Simulation summary

C₇H₅Br₂NO₂ (P1̄, #2), -3% [001] uniaxial strain | r2SCAN+D3(BJ) | unit-cell parameter a 4.420 Å | b-axis length 8.677 Å | lattice parameter c 11.35 Å | crystallographic density Dx 2.405 g cm⁻³ | average nearest-neighbor distance 1.238 Å | minimum distance from Br to its nearest neighbors 1.892 Å [experiment: C7H5Br2NO2 (P-1): a = 4.259, b = 8.674, c = 12.083 Å (single crystal, 293 K, single-crystal X-ray diffraction, on the paper's own axes)]
WAu₄ (I4/m, #87), +2% [100] uniaxial strain | r²SCAN | lattice parameter c 4.142 Å | crystallographic density Dx 18.90 g cm⁻³ | average nearest-neighbor distance 2.824 Å | minimum distance from W to its nearest neighbors 2.840 Å | longest W bond length in the first coordination shell 2.903 Å | mean strain normal to the load axis -0.872 %
cubic strontium titanium oxide, [001]–[110] shear strain: +4.5% | PBEsol | median optical transition energy E_med 5.448 eV | strain energy Es 8.541 meV per atom | stress in shear 5.141 GPa
Y₆As₂P₃Te (C2/m, #12) | r²SCAN | average volume per atom 24.5 Å^3/atom
C₂₄H₁₄N₂O₂Te₂ (P2₁/c, #14) | rVV10 (remark: doubtful: two programs disagree under rVV10) | electron effective mass 4.89 m₀
Ti₃MoCo₂Cu₂ (P4mm, #99) | r²SCAN | C33 229.4 GPa | C44 100.3 GPa | νH 0.322 | polycrystalline P-wave velocity 6.073 km/s | S-wave velocity of the polycrystalline material 3.114 km/s | Debye temperature derived from elastic moduli 437.3 K
Sr₂HfNiO₆ (P4/mmm, #123), P4/mmm configuration, 67% heteroatomic pairs | LDA | DOS near EF (about ±0.4 eV) 0.731 states/eV per atom
ordered Ba₀.₅Ca₀.₅Rh₂In (P2/m, #10), +2.4% (001) biaxial strain | PBEsol | DOS near EF (about ±0.2 eV) 0.758 states/eV per atom | strain energy Es 8.895 meV per atom | avg. in-plane stress (+ = tension) 2.476 GPa
KSeO₄ (P1̄, #2) | PBEsol | unit-cell parameter a 5.299 Å | b-axis length 6.090 Å | lattice parameter c 7.001 Å | crystallographic density Dx 2.882 g cm⁻³ | average nearest-neighbor distance 1.779 Å
RuAu₄Cu₃ (Pmmm, #47) | r²SCAN | DOS near EF (about ±0.2 eV) 0.410 states/eV per atom
2H-BaNiO3 (P63/mmc), +2% biaxial strain in the (11-20) plane | SCAN | electron effective mass 1.51 m₀
WMo3S4Se2Te2 (P3m1), P3m1 order with 0% unlike pairs | PBEsol+DMFT | largest paramagnetic-state d-shell local moment at long times 0.024 μ_B | largest instantaneous d-electron local moment 1.757 μ_B | ratio of the quasiparticle effective mass to the band mass 1.010
MnIrCoSn (F4̄3m, #216), -1% [110] uniaxial strain | PBEsol | crystallographic density Dx 12.41 g cm⁻³ | average nearest-neighbor distance 2.633 Å | minimum distance from Mn to its nearest neighbors 2.631 Å | longest Mn bond length in the first coordination shell 2.655 Å | mean strain normal to the load axis 0.360 %
Ba₂Ti₂O₅ (Pmmm, #47) | MACE-MPA-0 (machine-learned potential) | average volume per atom 14.8 Å^3/atom
Rh10SnGe5 (Pm) | r²SCAN | crystallographic density Dx 10.88 g cm⁻³ | average nearest-neighbor distance 2.459 Å | unit-cell parameter a 5.537 Å | b-axis length 3.994 Å | lattice parameter c 10.44 Å | β angle of the conventional unit cell 92.92 deg
Tl₂Ni₃Se₄ (Fmmm, #69) | LDA (remark: doubtful: it includes the strain energy of another functional's geometry) | formation energy -0.22 eV atom⁻¹
Bi₂SiN₂O₂ (P3̄m1, #164), cell parameters taken from Bi₂CN₂O₂ | PBEsol | harmonic mean of the directional hole effective masses 0.948 m₀ | median optical transition energy E_med 3.480 eV
γ-GaSe (R3m) | DD-r2SCANH | computed bandgap energy 2.11 eV [experiment: band gap 2.0 eV]
PtCuGaCd (F4̄3m, #216) | r²SCAN | computed bandgap energy 0.00 eV
Hf₃Bi₂Sb (Cmcm, #63) | r²SCAN | computed bandgap energy 0.00 eV
K₂Cu₂CrTe₄ (C2/m, #12) | PET-OMat-S (machine-learned potential) | average volume per atom 27.5 Å^3/atom
CN (Pnnm, #58), at 8 GPa | LDA | harmonic mean of the directional hole effective masses 0.688 m₀
IrNi₂Sn (P4/mmm, #123) | TASK | DOS near EF (about ±0.2 eV) 0.948 states/eV per atom | mean Fermi velocity ⟨vF⟩ 2.314 10⁵ m/s
CsIn4I5 (R-3m) | vdW-DF3-opt2 | harmonic mean of the directional hole effective masses 0.608 m₀